Calculated properties

[PBEsol] Sc₂AlInN₄ (space group Pmm2, No. 25) (remark: doubtful): hole mass (harmonic mean over directions) = 0.585 m_e
[revPBE] HfTiSi4 (space group Amm2), neutral Si vacancy (site 3 of 4), 30-atom cell, from the pure elements (remark: doubtful: it includes the strain energy of another functional's geometry): formation energy = 1.2 eV
[PBE] TiN, (001)-oriented surface, 8.5 Å film: density of states within about 0.2 eV of the Fermi level = 0.545 states/eV per atom
[WC] rock salt AgCl, (001)-oriented surface, 10.9 Å film: theoretical smallest direct gap = 2.154 eV; vs measured: bulk AgCl (Fm-3m): smallest direct gap = 5.15 eV (single crystal, direct transition at zone centre)
[PBE] TiNbO4 (space group P21/c), (001) surface, 7.6 Å film: mean distance to the nearest neighbour = 1.907 Å, distance between the film's outermost nuclei = 6.519 Å, shortest distance between two atoms = 1.836 Å
[HSE06@PBE] GeO2 (space group P6422): theoretical band gap = 4.9 eV; vs measured: GeO2 (amorphous): optical gap = 5.6 eV (absorption edge, fused glass)
[MS2] B2 CoGa (space group Pm3̄m, No. 221), (110)-oriented surface, 10.2 Å film (remark: doubtful: it includes the strain energy of another functional's geometry): surface energy = 1.9 J/m²
[AM05] ThSbTe (space group P4/nmm, No. 129), lanthanum dopant on a thorium site, 1 in 8 (remark: doubtful: it includes the strain energy of another functional's geometry): substitution energy = -1.0 eV
[PET-OMAD-S (machine-learned potential)] TiTa₂Si₆ (space group C222, No. 21), (001)-oriented surface, 6.6 Å film: surface energy = 2.4 J/m²
[revTPSS] Mg₆ZnO₇ (space group R3̄m, No. 166), nitrogen dopant on an oxygen site (site 3 of 4), 14.3% N (remark: doubtful): net spin moment of the cell = 0.235 μB, largest spin moment on one atom = 0.168 μB
[PBE] CoCu (space group P4/mmm, No. 123) (remark: doubtful: it includes the strain energy of another functional's geometry): energy of mixing from Cu and Co in the Fm-3m structure = 163.8 meV/atom
[LDA] CdZn₅S₆ (space group P3m1, No. 156): density = 4.508 g/cm³, mean distance to the nearest neighbour = 2.307 Å, lattice constant a = 3.782 Å, lattice constant c = 18.79 Å, mean distance from S to its 4 nearest neighbours = 2.329 Å
[r2SCAN+D3(BJ)] LiOH (space group P4/nmm, No. 129), two-dimensional crystal, 2 layers: ionization energy = 5.3 eV
[RPBE] TaSiC2 (space group P3m1), P substituting for C (next to 3 Si and 1 Ta), 5.56% P: density of states within about 0.4 eV of the Fermi level = 0.330 states/eV per atom
[PBEsol] WP2 (space group C2/m): shortest distance between two atoms = 2.192 Å
[PET-OMAD-S (machine-learned potential)] Ta₂CuAl (space group Pmmm, No. 47): bulk modulus = 167 GPa
[HSE06@PBE] HfZrS2Se2 (space group Cm), sheet, 2 layers: theoretical band gap = 1.5 eV
[PBE] Hf₂Pd, slab cut parallel to the (100) plane, about 8 Å thick, with Ag for the outermost Pd: work function = 3.0 eV
[r2SCAN] PdPt₃Ge₂Si₂ (space group Pm, No. 6): theoretical band gap = 0.0 eV
[PBE] TiS₂ (space group Pca2₁, No. 29), (010)-oriented surface, 11.8 Å film: mean distance to the nearest neighbour = 2.337 Å, distance between the film's outermost nuclei = 10.92 Å, shortest distance between two atoms = 2.265 Å
[SevenNet-l3i5 (machine-learned potential)] B27 FeB, (001)-oriented surface, 4.0 Å film: surface energy = 2.5 J/m²
[PBE] LaYAl₂O₆ (space group P4/mmm, No. 123): energy of mixing from LaAlO3 and YAlO3 in the Pm-3m structure = 4.311 meV/atom
[HSE06@PBE] zinc blende ZnS, (110)-oriented surface, 9.5 Å film: ionization energy = 6.9 eV; vs measured: ionisation energy = 7.5 eV ((110) face, photoemission)
[PBE] InAlBAs₃ (space group P3m1, No. 156): density of states within about 0.4 eV of the Fermi level = 0.070 states/eV per atom
[r2SCAN] RbMg₂AsSe (space group I4̄m2, No. 119), neutral rubidium self-interstitial, under -1% of biaxial strain in the (001) plane (on the ordered crystal's own axes), 25-atom cell (remark: doubtful): net spin moment of the cell = 0.113 μB, largest spin moment on one atom = 0.001 μB
[PBE] ZrSiO₄ (space group C2, No. 5): formation energy = -3.0 eV per atom; vs measured: ZrSiO4 (α, I41/amd): formation enthalpy = -2031.2 kJ/mol (298 K)
[PBE] Si₂CGe (space group P3m1, No. 156), (112̄0)-oriented surface, 5.2 Å film: density of states within about 0.2 eV of the Fermi level = 0.492 states/eV per atom
[PBE] K₄ZnP₂ (space group R3̄m, No. 166), (112̄0)-oriented surface, 11.2 Å film: electron affinity = 1.4 eV
[PBEsol] CdHg₂ZnS₂Se₂ (space group Pmm2, No. 25): energy of mixing from Cd3ZnS2Se2 and Hg3ZnS2Se2 in the Pmm2 structure = 1.592 meV/atom
[MACE-MPA-0 (machine-learned potential)] LiY3S3Se2 (space group P-62m): elastic constant C44 = 2.82 GPa, Poisson's ratio (Hill average) = 0.438, longitudinal speed of sound in a polycrystal = 4.073 km/s, transverse speed of sound in a polycrystal = 1.355 km/s, elastic Debye temperature = 139.3 K
[PET-OMat-S+D3(BJ) (machine-learned potential)] MgZnSe₂ (space group P3m1, No. 156), (112̄0)-oriented surface, 8.2 Å film: surface energy = 0.5 J/m²
[r2SCAN] Sc3InGaN5 (space group R3m): hole mass (harmonic mean over directions) = 0.610 m_e, energy of mixing from Sc3In2N5 and Sc3Ga2N5 in the R-3m structure = 11.50 meV/atom